DFT results

At the SevenNet-0 (machine-learned potential) level, LuKTe2 (I4/mcm) shows a lowest optical phonon at the zone centre (negative if imaginary) of 41.04 cm⁻¹.

At the PBE+D3(BJ) level, In4Te2SeS (P3m1) shows a lattice constant a of 4.159 Å, a lattice constant c of 16.78 Å, a density of 5.453 g/cm³ and a mean distance to the nearest neighbour of 2.723 Å.

According to PET-OMat-S+D3(BJ) (machine-learned potential), AlB3As4 (Imm2) has a volume of 20 Å³/atom.

According to SevenNet-0 (machine-learned potential), iridium cobalt silicide (IrCoSi2) (Pmn2_1) has a bulk modulus of 172 GPa.

At the HSE06@PBE level, Pb2ZrSnO6 (Pmm2) (+3.6% biaxial strain in the (010) plane) shows a calculated smallest direct gap of 3.337 eV.

At the PBE0 level, ordered MoS1.5Se0.5 (P3m1) shows a calculated smallest direct gap of 2.477 eV.

At the PET-OMAD-S (machine-learned potential) level, Pb4C3Ge (P-4m2) (-1.5% biaxial strain in the (001) plane) shows an energy relative to the unstrained cell of 2.581 meV/atom and a mean in-plane stress, positive in tension of -1.295 GPa.

According to DFT (PBE), GaAl2P3 (P3m1) has a static dielectric constant of 11.

According to DFT (PBEsol), filled skutterudite LaRu4P12 has a density of states within about 0.4 eV of the Fermi level of 0.206 states/eV per atom.

At the DFT (PBE) level, Sn2CSe6 (C222) shows a volume of 35 Å³/atom.

According to PET-OMAD-S+D3(BJ) (machine-learned potential), In2Ga2SeTe3 (Fmm2) (remark: without LO-TO splitting) has a highest zone-center phonon of 239 cm-1.

According to PET-OMat-S (machine-learned potential), SrSi2 (P4132) (remark: without LO-TO splitting) has a highest zone-center phonon of 405 cm-1.

According to DFT (PBEsol), ordered In0.5Ga0.5Sb (Cm) (Cm order with 54% unlike pairs) has an energy relative to the P3m1 order of -4.195 meV/atom.

According to PET-OMat-S (machine-learned potential), ScAlB2N4 (Pm) has a formation energy of -1.0 eV/atom.

At the PET-OMAD-S (machine-learned potential) level, NbMoN2 (P-3m1) (P-3m1 order with 25% unlike pairs) shows a volume of 10 Å³/atom.

At the RPBE level, Ga2AlSb3 (P3m1) shows a shear modulus (Hill average) of 26.63 GPa, a Young's modulus (Hill average) of 65.68 GPa, an elastic constant C11 of 80.77 GPa, an elastic constant C12 of 23.40 GPa, an elastic constant C13 of 17.99 GPa and an elastic constant C33 of 89.00 GPa.

According to DFT (PBE), corundum-type indium oxide has an energy relative to the Pbcn structure of -19.69 meV/atom.

At the optB88-vdW level, SnGeSSe (Pmc2_1) shows an electron effective mass of 0.29 m_e.

According to DFT (PBEsol), vacancy-ordered double perovskite Cs2TeCl6 (Fm-3m) (at 2 GPa) has a lattice constant a of 10.03 Å, a density of 3.989 g/cm³, a mean distance to the nearest neighbour of 2.757 Å, a shortest distance from Cl to its first shell of neighbours of 2.532 Å, a longest distance from Cl to its first shell of neighbours of 2.532 Å and a change in volume of -11.30 %. Experiment gives Cs2TeCl6 (K2PtCl6 type (J1_1), Fm-3m) at ambient pressure a = 10.47 Å. Experiment gives Cs2TeCl6 (K2PtCl6 type, Fm-3m) at ambient pressure a density of 3.49 g/cm³ (298 K, pycnometry in toluene).

According to PBE+D3(BJ), zirconium tetrachloride (P2/c) (-3.6% biaxial strain in the (001) plane) has a longest distance from Zr to its first shell of neighbours of 2.664 Å.

At the PET-OMat-S (machine-learned potential) level, intermetallic CoAu2Cu3 (P2/m) (+1% biaxial strain in the (001) plane) shows an energy relative to the unstrained cell of 1.954 meV/atom and a mean in-plane stress, positive in tension of 2.200 GPa.

At the HSE06 hybrid DFT level, Sc2GaAlO6 (Cm) (-3% uniaxial strain along [010]) (remark: doubtful: the k-points may have missed a band edge, or a crossing of bands) shows a calculated band gap of 4.6 eV.

According to DFT (PBEsol), rocksalt scandium monoselenide (Fm-3m) has a volume of 20 Å³/atom. In experiments on ScSe (Fm-3m), the volume is 20.09 Å³/atom (diffraction).

At the DFT (PBE) level, MoSiC2 (P-4m2) shows a lattice constant a of 3.144 Å, a lattice constant c of 4.805 Å, a density of 5.178 g/cm³ and a mean distance to the nearest neighbour of 1.949 Å.